w-BN [P63mc]
functional: MACE-MPA-0 (machine-learned potential)
elastic modulus C44: 258.0 GPa
ν_VRH: 0.188
empirically predicted hardness HV: 47.74 GPa
vL (polycrystal): 15.29 km/s
vt (polycrystal): 9.476 km/s
θD from elastic constants: 1726 K
observed: Knoop hardness = 3400 kgf/mm² (wurtzite), longitudinal speed of sound = 16 km/s (wurtzite, orientational average, inelastic X-ray scattering), transverse speed of sound = 11450 m/s, or 11.45 km/s (wurtzite, orientational average, inelastic X-ray scattering), Debye temperature = 1400 K (wurtzite, 300 K); BN (F-43m): Poisson's ratio = 0.12 (single crystal, dense-aggregate value from single-crystal elastic constants)

LuRh2As2 [P4/nmm]
functional: GGA-PBE
volumetric mass density: 9.973 g/cc
mean nearest-neighbour distance: 2.571 Å
cell parameter a: 4.054 Å
c: 10.75 Å
average distance from the Lu site to its 16 nearest neighbors: 3.238 Å

tetragonal MnNa4N2S [P4/mmm, no. 123], at 4.5 GPa
functional: r²SCAN
calculated bandgap: 0.00 eV

orthorhombic ReMo [Cmm2, no. 35]
functional: GGA-PBEsol
calculated bandgap: 0.00 eV
observed: ReMo (phase not stated): band gap = 0 eV (a metal, no gap)

tetragonal AlPtMo6 [P-4m2, no. 115], -1.5% uniaxial strain along [100]
functional: SevenNet-0 (machine-learned potential)
E_strain: 4.519 meV atom⁻¹
σ_uniaxial (tensile > 0): -5.987 GPa

trigonal PbCdPCl [P3m1, no. 156]
functional: r²SCAN
remark: doubtful: it includes the strain energy of another functional's geometry
enthalpy of formation: -0.20 eV per atom

rhombohedral InFe2O4 [R-3m, no. 166], +1.5% biaxial strain in the (0001) plane
functional: PET-OMat-S (machine-learned potential)
average volume per atom: 12.7 A^3/atom

ordered MgCl0.5Br1.5, freestanding sheet
functional: GGA-PBE
electron affinity: 2.55 eV

monoclinic RuHfSr2O6 [C2/m, no. 12], +3% biaxial strain in the (001) plane
functional: vdW-DF-cx
mean density of states in a window of roughly ±0.2 eV centred on EF: 0.293 states/eV per atom
spin polarization near the Fermi level: -94.14 %
maximum site-projected spin moment: 1.380 μ_B

tetragonal Zr2PbSrO6 [P4/mmm, no. 123]
functional: optB88-vdW
remark: doubtful
hole eff. mass (directional harmonic avg.): 1.579 m_e

monoclinic Sn4InCuAu2 [P2/m, no. 10], +2.25% uniaxial strain along [100], other dimensions held
functional: r²SCAN
calculated bandgap: 0.00 eV

double perovskite WFeBa2O6 [Fm-3m, no. 225]
functional: GGA-PBEsol
average volume per atom: 13.2 A^3/atom
observed: volume = 13.46 Å³/atom (diffraction)

tetragonal KCaI3 (potassium calcium triiodide) [P4/mbm, no. 127]
functional: HSE06@PBE
calculated bandgap: 4.53 eV

orthorhombic Ga6Fe6Hf [Immm, no. 71], +3% biaxial strain in the (001) plane
functional: LDA
cell parameter a: 5.009 Å
lattice constant b: 8.357 Å
c: 8.212 Å
volumetric mass density: 9.003 g/cc
mean nearest-neighbour distance: 2.476 Å
d_min(Fe–first shell): 2.406 Å

YSc2InN4 [I-4m2]
functional: r2SCAN+D3(BJ)
hole eff. mass (directional harmonic avg.): 0.426 m_e

monoclinic Pd2TiTaSi4 [Pm, no. 6], at 2.5 GPa
functional: r²SCAN
mean density of states in a window of roughly ±0.2 eV centred on EF: 0.328 states/eV per atom